Computed values

Calculations on Sn2AsI (R-3m) (on the lattice of Pb2AsI) with HSEsol yield a theoretical bandgap of 0.00 eV.
Calculations on tetragonal Cs2PbCl2At2 (No. 139) (-2% uniaxial strain along [110]) with GGA-PBEsol yield a theoretical bandgap of 2.09 eV.
With HSE, we obtain for orthorhombic Na2PdSe2 (No. 36) a theoretical bandgap of 1.55 eV.
Calculations on hexagonal Mg3CuGa3Ge2 (No. 189) with HSE yield a theoretical bandgap of 0.00 eV.
In experiments on KBiS2 (R-3m), the band gap is 1.55 eV (powder, diffuse reflectance). With DSH, we obtain for trigonal potassium bismuth sulfide (No. 164) a theoretical bandgap of 2.12 eV.
Calculations on HfPt3S8 (P-3m1) with HSE06+D3(BJ) yield a theoretical bandgap of 0.44 eV.
Calculations on tetragonal MgCd3At8 (No. 121) with HSE06+D3 yield a theoretical bandgap of 2.34 eV.
With HSE12s, we obtain for monoclinic Ti4GaSn (No. 12) a theoretical bandgap of 0.00 eV.
With LDA, we obtain for tetragonal MgLi2SiTe4 (No. 121) (+2% uniaxial strain along [100]) a theoretical bandgap of 1.42 eV.
Calculations on tetragonal CuCd2GaSe4 (No. 121) (on the lattice of CuHg2GaSe4) with LDA (remark: doubtful: the gap is so narrow that the bands may be crossed or inverted) yield a theoretical bandgap of 0.02 eV.
With HSE, we obtain for orthorhombic Ti3VNiZn (No. 44) (remark: doubtful: it relaxed to a cell whose proportions differ from the given one's by over 8%) a theoretical bandgap of 0.00 eV.
With HSE, we obtain for monoclinic InGaSTe (No. 6) (-2% biaxial strain in the (001) plane) a theoretical bandgap of 1.11 eV.
With rVV10, we obtain for rhombohedral In4Se3S (No. 160) (+1% uniaxial strain along [11-20], other dimensions held) (remark: doubtful: the gap is so narrow that the bands may be crossed or inverted) a theoretical bandgap of 0.12 eV.
Calculations on tetragonal ZrAu3 (No. 139) with HSE yield a theoretical bandgap of 0.00 eV.
With HSE, we obtain for trigonal WRuN2 (No. 156) (remark: doubtful: it relaxed to a cell whose proportions differ from the given one's by over 8%) a theoretical bandgap of 0.00 eV.
With DD-RSH-CAM, we obtain for tetragonal bismuth oxyselenide (No. 139) (+0.5% uniaxial strain along [100]) a theoretical bandgap of 1.03 eV.